formula & symmetry & system & method & remark & result & experimental value \\
\hline
(100)-oriented Pb$_{4}$SnS$_{3}$Se$_{2}$ surface & #44 & t$_{film}$ = 8.4 Å & revTPSS & - & ionization potential 4.58 eV & - \\
cubic perovskite strontium titanate & - & rhenium-for-strontium substitution, 1 out of 8 & r²SCAN & doubtful: the cell's symmetry or starting geometry may have kept it from a lower structure & net spin moment of the cell 5 μB; largest spin moment on one atom 4.104 μB & - \\
(11-20)-oriented CrZrCN surface & #160 & t$_{film}$ = 6.3 Å & r²SCAN & not the ground state; doubtful & work function 3.16 eV & - \\
KScTl$_{2}$I$_{6}$ & #146 & neutral vacant thallium site (site 1 of 2), 30-atom supercell & r²SCAN & - & mean outward shift of the defect site's first shell of neighbours -0.008 Å; largest shift of a host atom 0.645 Å & - \\
Mg2HgSe3 & Cc & - & GGA-PBEsol & - & shear modulus (Hill average) 14.55 GPa; Young's modulus (Hill average) 39.66 GPa; Poisson's ratio (Hill average) 0.363; longitudinal speed of sound in a polycrystal 3.683 km/s; transverse speed of sound in a polycrystal 1.708 km/s & - \\
Hf$_{3}$NbN$_{4}$ & #166 & bismuth-for-niobium substitution, 1 out of 4 & r²SCAN & - & density of states within about 0.4 eV of the Fermi level 0.312 states/eV per atom & - \\
In3Ga4AlAs8 & Amm2 & neutral Al-on-In antisite (site 1 of 3), 32-atom cell, from the pure elements & MACE-MPA-0 (machine-learned potential) & - & formation energy -0.53 eV & - \\
GeSi6C & Amm2 & Sb substituting for Ge, 1 in 4 & SCAN+rVV10 & - & density of states within about 0.4 eV of the Fermi level 0.112 states/eV per atom & - \\
V2CoNi2Si4 & P3m1 & neutral Si vacancy (next to 1 Co, 3 Ni and 6 Si), 36-atom cell & GGA-PBEsol & - & density of states within about 0.4 eV of the Fermi level 0.782 states/eV per atom; spin polarisation near the Fermi level 7.47 %; net spin moment of the cell 4.978 μB; largest spin moment on one atom 1.055 μB & - \\
Pt2CuAl & P4/mmm & Sb substituting for Cu, 1 in 8 & GGA-PBEsol & - & substitution energy 1.50 eV & - \\
(100)-oriented Si$_{2}$GeSn surface & #40 & H-capped slab of thickness 12.1 Å & sX-LDA & - & ionization potential 4.68 eV & - \\
silver chromium thiophosphate & #13 & nanosheet, 2-layer slab & HSE06 & not the ground state & calculated band gap 2.18 eV & bulk AgCrP2S6 (P2/c): optical gap 1.32 eV (300 K, absorption onset from transmission and reflection) \\
RbNaO & P4/nmm & (100) surface, 4.0 Å film & HSE06 & - & calculated band gap 1.60 eV & - \\
Li2Ba2ThS5 & C2/m & (100) surface, 12.0 Å film & HSEsol & - & calculated smallest direct gap 2.812 eV & - \\
RbScGaF$_{7}$ & #38 & - & HSE06 & doubtful: it includes the strain energy of another functional's geometry & formation energy -3.33 eV/atom & - \\
Hg2SiTe4 & I-42m & (101) surface, 16.7 Å film & LDA & - & ionization potential 5.36 eV & - \\